DFT results

- chalcopyrite copper indium telluride, ε_biax = +2% in the (001) plane, all other strains zero: HSE calculated minimum direct band gap 0.897 eV [experimental value: unstrained CuInTe2 (I-42d): band gap 0.97 eV (single crystal, 293 K, absorption edge from transmission and reflection)]
- NaAlO2 (sodium aluminate) in P6_3/mmc, No. 194, at the lattice parameters of AgAlO2: DD-RSH-CAM calculated minimum direct band gap 4.772 eV
- K3SeF in Pm-3m, No. 221: GW (G0W0 from LDA) calculated minimum direct band gap 3.812 eV
- SrTa2P2O11 in Cm: HSE calculated minimum direct band gap 4.595 eV